{"formula": "Ce3Ni2B2N3", "sg": "I4/mmm", "case": "(001) in-plane biaxial strain of +1%", "xc": "HSE06", "electronic DOS in a window of about ±0.2 eV centered on the Fermi energy [states/eV per atom]": 0.555}
{"formula": "ZrPdSi", "sg": "P63mc", "xc": "HSE06", "electronic DOS in a window of about ±0.2 eV centered on the Fermi energy [states/eV per atom]": 0.197}
{"formula": "Hf4MnFe3", "sg": "P4/mmm", "xc": "r²SCAN+SOC", "electronic DOS in a window of about ±0.2 eV centered on the Fermi energy [states/eV per atom]": 0.404, "largest on-site spin moment [μB]": 0.854, "maximum on-site orbital magnetic moment (absolute value) [μB]": 0.013}
{"formula": "CoPd7", "sg": "Fm-3m", "case": "cell parameters taken from CoFe7", "xc": "HSE06", "electronic DOS in a window of about ±0.2 eV centered on the Fermi energy [states/eV per atom]": 0.410, "spin polarization near the Fermi level [%]": -59.34, "arithmetic mean of the Voigt and Reuss shear moduli [GPa]": 109.9, "VRH Young's modulus [GPa]": 299.8, "elastic modulus C11 [GPa]": 456.2, "elastic modulus C12 [GPa]": 323.8}
{"formula": "Zr2TaMn3", "sg": "P4/mmm", "xc": "LDA", "electronic DOS in a window of about ±0.2 eV centered on the Fermi energy [states/eV per atom]": 0.965, "largest on-site spin moment [μB]": 0.000}
{"formula": "KNdO2", "sg": "R-3m", "case": "(10-10) in-plane biaxial strain of +1.5%", "xc": "PBEsol", "electronic DOS in a window of about ±0.2 eV centered on the Fermi energy [states/eV per atom]": 1.129, "avg. Fermi velocity v_F [10⁵ m/s]": 0.857, "spin polarization near the Fermi level [%]": 100, "largest on-site spin moment [μB]": 2.843, "energy relative to the unstrained structure [meV atom⁻¹]": 3.200, "avg. in-plane stress (+ = tension) [GPa]": 2.198}
{"formula": "TiAu4", "sg": "I4/m", "case": "(001) in-plane biaxial strain of -1%", "xc": "HSEsol", "remark": "doubtful: the average over energy may be far from the value at the Fermi level itself, and can even change the other way", "electronic DOS in a window of about ±0.2 eV centered on the Fermi energy [states/eV per atom]": 0.376}
{"formula": "Ta2Zn", "sg": "Fmmm", "xc": "SCAN", "electronic DOS in a window of about ±0.2 eV centered on the Fermi energy [states/eV per atom]": 0.713, "avg. Fermi velocity v_F [10⁵ m/s]": 4.740}
{"formula": "CoPt2Cu2Al", "sg": "Fmm2", "xc": "r²SCAN", "remark": "doubtful: the cells may be in different spin or electronic states, so their differences needn't come from the stated change", "electronic DOS in a window of about ±0.2 eV centered on the Fermi energy [states/eV per atom]": 0.786, "spin polarization near the Fermi level [%]": -32.82, "largest on-site spin moment [μB]": 1.785}
{"formula": "ordered Sr2.5Ca0.5Mg2", "sg": "P4/mmm", "xc": "r²SCAN", "electronic DOS in a window of about ±0.2 eV centered on the Fermi energy [states/eV per atom]": 0.960}
{"formula": "SnHf2S5Te", "sg": "P3m1", "xc": "MS2", "electronic DOS in a window of about ±0.2 eV centered on the Fermi energy [states/eV per atom]": 0.334}
{"formula": "Nb2Co3Cu", "sg": "R-3m", "xc": "WC", "electronic DOS in a window of about ±0.2 eV centered on the Fermi energy [states/eV per atom]": 1.365}
{"formula": "Y5Cu4Ga", "sg": "P4/mmm", "case": "+1.2% uniaxial deformation along [001]", "xc": "PBEsol", "electronic DOS in a window of about ±0.2 eV centered on the Fermi energy [states/eV per atom]": 0.626, "uniaxial normal stress (compression negative) [GPa]": 1.213}
{"formula": "Mg4PtCu3", "sg": "P4/mmm", "xc": "r²SCAN", "electronic DOS in a window of about ±0.2 eV centered on the Fermi energy [states/eV per atom]": 0.290, "arithmetic mean of the Voigt and Reuss shear moduli [GPa]": 41.78, "VRH Young's modulus [GPa]": 108.3, "elastic modulus C11 [GPa]": 168.9, "elastic modulus C12 [GPa]": 19.50, "elastic modulus C13 [GPa]": 76.83}
{"formula": "VMo5Sn2", "sg": "P-4m2", "xc": "TM", "electronic DOS in a window of about ±0.2 eV centered on the Fermi energy [states/eV per atom]": 0.579}
{"formula": "Rh4Fe", "sg": "R-3m", "case": "at 4 GPa", "xc": "TASK", "electronic DOS in a window of about ±0.2 eV centered on the Fermi energy [states/eV per atom]": 1.142}
{"formula": "Y2Co5P2", "sg": "P4/mmm", "xc": "LDA", "remark": "doubtful", "electronic DOS in a window of about ±0.2 eV centered on the Fermi energy [states/eV per atom]": 0.793}
{"formula": "FeRuPt4Ni4", "sg": "P4mm", "case": "(110) in-plane biaxial strain of -0.75%", "xc": "PBEsol", "electronic DOS in a window of about ±0.2 eV centered on the Fermi energy [states/eV per atom]": 1.383, "spin polarization near the Fermi level [%]": -36.82, "largest on-site spin moment [μB]": 2.791, "energy relative to the unstrained structure [meV atom⁻¹]": 1.594, "avg. in-plane stress (+ = tension) [GPa]": -2.641}
{"formula": "tetragonal TaRu", "case": "(100) in-plane biaxial strain of +1%", "xc": "WC", "electronic DOS in a window of about ±0.2 eV centered on the Fermi energy [states/eV per atom]": 1.018, "avg. Fermi velocity v_F [10⁵ m/s]": 4.803}
{"formula": "ordered Sb0.5P0.5As2Ga2", "sg": "R3m", "xc": "r²SCAN-L", "electronic DOS in a window of about ±0.2 eV centered on the Fermi energy [states/eV per atom]": 0.331}
{"formula": "NaInBi", "sg": "P1", "xc": "optB88-vdW", "electronic DOS in a window of about ±0.2 eV centered on the Fermi energy [states/eV per atom]": 0.114}
{"formula": "Fe3Pt", "sg": "P2/m", "xc": "PBEsol", "electronic DOS in a window of about ±0.2 eV centered on the Fermi energy [states/eV per atom]": 0.777, "avg. Fermi velocity v_F [10⁵ m/s]": 3.463, "spin polarization near the Fermi level [%]": -45.57, "largest on-site spin moment [μB]": 2.696, "experiment": "Fe3Pt (Pm-3m): ordered moment 2.7 μB (for Fe)"}
{"formula": "V5Se2S2", "sg": "C2/m", "case": "(001) in-plane biaxial strain of +3.6%", "xc": "optB86b-vdW", "electronic DOS in a window of about ±0.2 eV centered on the Fermi energy [states/eV per atom]": 0.755}
{"formula": "SrIn", "sg": "R-3m", "case": "starting from the CuPt-type structure", "xc": "HSE12s", "electronic DOS in a window of about ±0.2 eV centered on the Fermi energy [states/eV per atom]": 0.751, "avg. Fermi velocity v_F [10⁵ m/s]": 5.396, "arithmetic mean of the Voigt and Reuss shear moduli [GPa]": 8.41, "VRH Young's modulus [GPa]": 22.50, "elastic modulus C11 [GPa]": 32.49, "elastic modulus C12 [GPa]": 14.96}